DFT results

Task: estimate the DFT-r2SCAN result for the Pt-Ni compound PtNi₈ (I4/mmm).
Answer: volume 11.2 Å³ per atom

Task: estimate the DFT-HSE06 result for Sr2SiGeH12 (R-3m) (-1.2% biaxial strain in the (0001) plane).
Answer: strain normal to the (0001) plane 0.207 %

Q: What does DFT-r2SCAN give for AgSn2Sb (P2/m) (P2/m order with 67% unlike pairs)?
A: The density is 7.310 g/cm³ and the mean distance to the nearest neighbour is 2.973 Å.

Task: estimate the DFT-HSE06 result for BaTaSbO6 (P312).
Answer: calculated band gap 4.43 eV

Q: What does AM05+U give for Gd₄SnPTe₂ (P2/m)?
A: The net moment is 3.55 μB per atom.

Q: What does DFT-PBEsol give for Zr₆CAs (R3̄)?
A: The elastic constant C33 is 188.3 GPa, the elastic constant C44 is 27.51 GPa, the Poisson's ratio (Hill average) is 0.362, the longitudinal speed of sound in a polycrystal is 4.695 km/s, the transverse speed of sound in a polycrystal is 2.184 km/s and the elastic Debye temperature is 272.1 K.

Q: What does vdW-DF3-opt1 give for Ru3Ni (Imm2)?
A: The volume is 12.8 Å³ per atom.

Task: estimate the WC result for HfPo (Fm-3m) (remark: doubtful: it includes the strain energy of another functional's geometry).
Answer: energy relative to the NiAs type structure 429.2 meV/atom

Task: estimate the DFT-r2SCAN result for LiMoPO (Pmma).
Answer: volume 14.3 Å³ per atom

Task: estimate the SOGGA result for RhPdO2 (R-3m) (-0.8% uniaxial strain along [0001]).
Answer: volume 11.7 Å³ per atom

Q: What does DFT-PBEsol give for the Rh-Ni-Al compound RhNiAl (P3m1)?
A: The density is 8.068 g/cm³, the mean distance to the nearest neighbour is 2.480 Å, the lattice constant a is 2.700 Å, the lattice constant c is 12.29 Å and the mean distance from the Rh site to its 12 nearest neighbours is 2.660 Å.

As measured, unstrained Ba2LaNbO6 (C2/m) has a volume of 16.10 Å³/atom (diffraction).
Task: estimate the DFT-HSE06 result for Ba₂LaNbO₆ (barium lanthanum niobium oxide) (C2/m) (uniaxially strained by -1.5% along [010]).
Answer: volume 15.9 Å³ per atom

Q: What does HSE06+D3 give for C14H12Cl6Si2 (P-1) (+1.5% biaxial strain in the (001) plane, other dimensions held) (remark: doubtful)?
A: The hole mass (harmonic mean over directions) is 4.690 m_e.

Task: estimate the DFT-HSE06 result for AuSnSb (P213) (+3% biaxial strain in the (001) plane, other dimensions held).
Answer: density of states within about 0.4 eV of the Fermi level 0.343 states/eV per atom

Q: What does AM05 give for K₂AgAuS₂ (potassium silver gold sulfide) (Ama2) (remark: doubtful: it includes the strain energy of another functional's geometry)?
A: The energy relative to the P-6m2 order with 0% unlike pairs is 4.842 meV/atom.

Q: What does DFT (LDA) give for a sheet of SnGeTe4 (remark: doubtful)?
A: The density of states within about 0.2 eV of the Fermi level is 0.605 states/eV per atom.

Q: What does DFT-PBEsol give for SrMnAgP (strontium manganese silver phosphide) (P4/nmm)?
A: The energy of formation is -0.58 eV per atom.

Q: What does DFT-r2SCAN give for the Co-Cu-Al compound Co₅CuAl₄ (P4/mmm)?
A: The volume is 11.2 Å³ per atom.

Task: estimate the PET-OMat-S (machine-learned potential) result for the Ir-Pd-Ni compound IrPdNi₅ (Imm2) (remark: without LO-TO splitting).
Answer: top optical phonon 258 cm⁻¹

Task: estimate the DFT-r2SCAN result for PdSi₂ (palladium silicide) (Fm3̄m).
Answer: calculated band gap 0.00 eV

Task: estimate the DFT (LDA) result for the Mo-Cr-W-Co compound Mo₄CrW₅Co₂ (C2/m).
Answer: density of states within about 0.4 eV of the Fermi level 1.253 states/eV per atom

Q: What does DD-RSH-CAM give for MgC2 (P42/mnm) (+1.6% biaxial strain in the (001) plane)?
A: The calculated smallest direct gap is 4.942 eV and the median energy of the optical transitions is 8.996 eV.

Measurements on In0.5Ga0.5P (alloy, F-43m) find a band gap of 1.9 eV (298 K, direct, random alloy (disordered Ga/In)).
Task: estimate the r²SCANh result for ordered In₀.₅Ga₀.₅P (P3m1).
Answer: calculated smallest direct gap 1.408 eV

Task: estimate the DFT-r2SCAN result for Fe₆GaGe (iron gallium germanide) (P4/mmm).
Answer: lattice constant a 3.653 Å, lattice constant c 7.283 Å, density 8.157 g/cm³ and mean distance to the nearest neighbour 2.579 Å

Q: What does HSE06+D3 give for CaAgTeBr (R3̄m)?
A: The volume is 29.7 Å³ per atom.

When unstrained GaAs (cubic, F-43m) is measured, the electron mass is 0.067 m_e (300 K).
Task: estimate the DFT-HSE06 result for wurtzite GaAs (P6₃mc) (biaxially strained by +3% in the (112̄0) plane).
Answer: mean electron mass 0.05 electron masses

Task: estimate the DFT-HSE06 result for SmAuO2 (R-3m).
Answer: calculated band gap 0.00 eV

Q: What does MACE-MPA-0 (machine-learned potential) give for Mg₅CrNi₂O₈ (magnesium chromium nickel oxide) (P4/mmm)?
A: The lowest optical phonon at the zone centre (negative if imaginary) is 147.2 cm⁻¹.

Q: What does OFR2 give for the Os-Sn compound OsSn₂ (I4/mcm)?
A: The density of states within about 0.2 eV of the Fermi level is 0.751 states/eV per atom.

Task: estimate the vdW-DF2 result for GaBN2 (P-4m2) (+2% uniaxial strain along [110], other dimensions held).
Answer: calculated smallest direct gap 3.777 eV

Task: estimate the BLYP result for the Li-Mg-Pt-Bi compound LiMgPtBi (F4̄3m) (remark: without LO-TO splitting).
Answer: top optical phonon 286 cm⁻¹

Task: estimate the DFT-PBEsol result for ScGa₂BN₄ (R3m) (at the lattice parameters of ScAl₂BN₄).
Answer: mean electron mass 0.29 electron masses